| crystal | space group | case | method | remark | theoretical energy band gap [eV] | experiment |
|---|---|---|---|---|---|---|
| Hg1 Rb2 Se2 | I4/mmm | - | hybrid DFT (HSE06) | - | 2.58 | - |
| I4 Mg1 Rb2 | I4/mmm | - | DFT (LDA) | - | 2.40 | - |
| Ag1 Ga1 Hf4 N2 | P-6m2 | - | hybrid DFT (HSE06) | - | 0.00 | - |
| Ga2 In6 Mn1 | P-62m | - | PBEsol+DMFT | - | 0.00 | - |
| Au8 In1 Pd2 Sn1 | P-1 | - | hybrid DFT (HSE06) | - | 0.00 | - |
| Al1 As6 Ga4 Y1 | P3m1 | - | hybrid DFT (HSE06) | - | 1.25 | - |
| Al1 Ga1 In1 N3 | P3m1 | +1% uniaxial strain along [0001] | DFT (LDA) | - | 0.77 | - |
| zinc silicon nitride | R3m | at 9 GPa | GW (G0W0 from r2SCAN) | - | 2.39 | - |
| Au1 Ba1 | R-3m | on the lattice of BaIr | DFT (r2SCAN) | - | 0.00 | - |
| Zn2Y2Cu2As3P | Cm | biaxial ε∥ = +2%, (001) plane | hybrid DFT (HSE06) | - | 0.42 | - |
| K1 La2 O6 Ru1 | C2/m | - | hybrid DFT (HSE06) | not the ground state | 2.56 | - |
| Ag1 Au1 Ni4 Pd2 Sn4 | Immm | - | AM05 | - | 0.00 | - |
| Hg1 Sn1 Yb1 | P6<sub>3</sub>mc | - | DFT (r2SCAN) | - | 0.00 | - |
| Rb2PbZnF6 | Fm-3m | at 2.5 GPa | vdW-DF | - | 4.26 | - |
| ordered Mg<sub>0.2</sub>Cd<sub>0.8</sub>Se | R3m | +1.2% biaxial strain in the (0001) plane | HISS | - | 2.13 | - |
| Ag2 Cd1 Ge1 S4 | I-4 | - | HSE12 | - | 2.29 | Ag2 Cd1 Ge1 S4 (orthorhombic, Pna2_1, Pna21): band gap 2.32 eV |
| Mg3 Ti2 | R-3m | on the lattice of Mg3Hf2 | DFT (PBEsol) | - | 0.00 | - |
| I1 Na1 O6 Sr2 | R-3 | - | DFT (LDA) | - | 2.02 | - |
| Cu1 O1 S1 Y1 | P4/nmm | at 5 GPa | DFT (LDA) | - | 1.57 | - |
| MAX-phase Mo<sub>2</sub>GaC | - | +2% biaxial strain in the (0001) plane | hybrid DFT (HSE06) | - | 0.00 | unstrained Mo2GaC (P63/mmc): band gap 0 eV (a metal, no gap) |
| TlVF6 | R-3m | - | DD-RSH-CAM | - | 5.37 | - |
| Mg5 P4 Sr1 | P-3m1 | - | WC | - | 1.19 | - |
| Cd3 In2 O6 | R3m | - | PBEsol+D3 | - | 0.00 | - |
| Sc3Co | P63/mmc | on the lattice of Sc3Sn | DFT (r2SCAN) | - | 0.00 | - |
| C4 Mo3 Ti1 | Cmmm | - | optB86b-vdW | - | 0.00 | - |
| C2 Si1 Ta1 | P6<sub>3</sub>mc | - | hybrid DFT (HSE06) | - | 0.00 | - |
| ordered InSb<sub>0.25</sub>P<sub>0.75</sub> | Pm-3m | - | DFT (PBEsol) | - | 0.00 | - |
| InYO2 | R-3m | - | hybrid DFT (HSE06) | - | 0.00 | - |
| Ba1 Hf1 La2 O6 | R3 | on the lattice of SrLa2HfO6 | DFT (PBEsol) | - | 3.92 | - |
| Al2 As6 Ga5 Sb1 | R3m | +3% uniaxial strain along [11-20], other dimensions held | SOGGA11 | - | 0.00 | - |
| GaAl5SbAs5 | P3m1 | -4.5% biaxial strain in the (0001) plane, other dimensions held | hybrid DFT (HSE06) | - | 0.70 | - |
| S2 Se2 Te1 Ti1 | P-1 | +2.4% biaxial strain in the (100) plane | HSE06+D3(BJ) | - | 0.49 | - |